orthorhombic Mn₂CuAl (space group Pmmm), (110) facet, 6.4 Å thick by GGA-PBEsol -> electron work function 4.64 eV
orthorhombic SiGe (space group Pmma), (100) facet, H-terminated 5.9 Å slab by HSEsol -> calculated bandgap energy 2.16 eV [expt.: Si0.5Ge0.5 (alloy, amorphous): optical gap 1.43 eV (film, hydrogenated a-Si,Ge:H, about 50 at.% Ge, magnetron sputtered, Tauc plot)]
Ta2O5 (space group Cmmm), (010) surface, 19.5 Å film by HSE03 -> electron affinity (EA) 4.38 eV [expt.: Ta2O5 (phase not stated): electron affinity 3.3 eV]
cubic PdAl₂O₄ (space group Fd3̄m) by PET-OMat-S (machine-learned potential) -> K_0 183 GPa
Pt2AuAg (space group C2/m) by LDA (remark: doubtful: it includes the strain energy of another functional's geometry) -> heat of formation 0.00 eV per atom
orthorhombic Co₃Pt₂Cu₃Al₈ (space group Pmm2) by GGA-PBEsol -> lattice parameter along the a axis 2.909 angstrom, lattice parameter b 5.911 angstrom, lattice constant c 11.77 angstrom, D_calc 7.989 g/cc, mean NN distance 2.507 angstrom, average distance from Pt to its 14 nearest neighbors 2.778 angstrom
cubic Ni₂MnIn (space group Fm3̄m), (110) facet, 8.6 Å thick by GGA-PBE -> DOS near E_F (about ±0.2 eV) 0.647 states/eV per atom, spin polarization around the Fermi energy -25.32 %
Ru (space group Fm-3m) by GGA-PBEsol -> DOS near E_F (about ±0.2 eV) 1.053 states/eV per atom, mean carrier speed at the Fermi energy 6.916 10⁵ m/s
zinc blende ZnSe (space group F4̄3m) by BLYP+D3(BJ) -> volume per atom 23.1 Å³ per atom [expt.: volume 22.55 Å³/atom (diffraction)]
triclinic HfTi₂VO₈ (space group P1̄) by PET-OMat-S (machine-learned potential) -> K_0 207 GPa
orthorhombic NiSi (space group Pnma), (100) facet, 10.2 Å thick by LDA (VWN) -> calculated bandgap energy 0.00 eV [expt.: bulk NiSi (Pnma): band gap 0 eV (a metal, no gap)]
hexagonal SiGeO₄ (space group P6₃) by WC (remark: doubtful: it includes the strain energy of another functional's geometry) -> heat of formation -2.15 eV per atom
ScVAs2Br2 (space group Pm), sheet, 1 layer by LDA (remark: doubtful) -> ionisation energy 5.32 eV
rhombohedral TaMoCN (space group R3m), carbon-site germanium, 1 in every 7 substituted by GGA-PBE (remark: doubtful: it includes the strain energy of another functional's geometry) -> ΔE_sub 3.07 eV
Co2ZrSi2 (space group I4/mmm), (100) surface, 3.7 Å film by GGA-PBEsol -> mean NN distance 2.304 angstrom, film thickness measured between the outermost atomic centers 2.441 angstrom, smallest interatomic separation 2.206 angstrom
trigonal Sn₂GeSi (space group P3m1), neutral antisite silicon on the tin sublattice (next to 3 Ge and 1 Si), periodic cell with 32 atoms by TPSS -> DOS near E_F (about ±0.4 eV) 0.152 states/eV per atom
Cs₂WCl₆, (110) thin film, approx. thickness 7 Å, I instead of the outermost Cl by rev-vdW-DF2 -> electron work function 4.44 eV
trigonal TaNbCN (space group P3m1) by GGA-PBE -> DOS near E_F (about ±0.4 eV) 0.401 states/eV per atom
cubic Al₂Ru (space group Fm3̄m), (311) facet, 12.2 Å thick by GGA-PBE (remark: doubtful: it includes the strain energy of another functional's geometry) -> surface formation energy 1.80 J m-2
rhombohedral Sc₄O₃S₃ (space group R32) by r²SCAN -> heat of formation -2.80 eV per atom
trigonal Ga₂AlN₃ (space group P3m1), aluminum-site tin (site 2 of 2), Sn doping level: 16.7% by GGA-PBE -> lattice parameter along the a axis 3.221 angstrom, lattice constant c 15.69 angstrom, average distance from the dopant site to its 4 nearest neighbors 2.162 angstrom, relative change in volume per atom 3.179 %
ferroelectric orthorhombic HfO₂, (100) facet, 10.4 Å thick by RPBE (remark: doubtful: it includes the strain energy of another functional's geometry) -> surface formation energy 0.82 J m-2
trigonal Al₃PAs₂ (space group P3m1), neutral phosphorus-site vacancy, +1.2% equibiaxial strain in (0001) ∥ cubic {111}, supercell size: 24 atoms by LAK (remark: doubtful: the moment doesn't fit the electron count, so bands are partly filled on this k-mesh) -> total magnetic moment per cell 0.778 μB, maximum local spin moment 0.062 μB
ZrAgCu4 (space group F-43m), W substituting for Zr, 1 in 4 by GGA-PBEsol -> lattice parameter along the a axis 6.864 angstrom, average distance from the dopant site to its 16 nearest neighbors 2.842 angstrom, relative change in volume per atom -1.737 %
tetragonal ZnCdCu₂F₈ (space group I422) by HSE06 -> calculated bandgap energy 5.03 eV
CoAl (space group R-3m), (10-10) surface, 6.2 Å film by GGA-PBEsol -> mean NN distance 2.405 angstrom, film thickness measured between the outermost atomic centers 5.088 angstrom, smallest interatomic separation 2.393 angstrom
monoclinic Sn₂Ge₂SSe₃ (space group Pm), isolated sheet, 2 monolayers by rev-vdW-DF2 -> electron effective mass 0.25 mₑ
tetragonal Mg₃Zn₂O₅ (space group I4/mmm), (110) facet, 4.2 Å thick by B3LYP -> electron affinity (EA) 2.09 eV
Al8Te2Se3S3 (space group Cm) by rev-vdW-DF2 -> calculated smallest valence-to-conduction band gap at the same k-point 1.210 eV
GaAlP2 (space group R3m), neutral Al-on-P antisite (next to 3 Ga and 1 P), 28-atom cell by r²SCAN -> average outward breathing displacement of the defect's nearest neighbours 0.144 angstrom, largest host-atom relaxation distance 0.160 angstrom
monoclinic Hf₃SSe₅ (space group Cm) by PET-OMat-S+D3(BJ) (machine-learned potential) -> K_0 39 GPa
rhombohedral IrAl₃ (space group R3̄m) by r²SCAN -> DOS near E_F (about ±0.2 eV) 0.371 states/eV per atom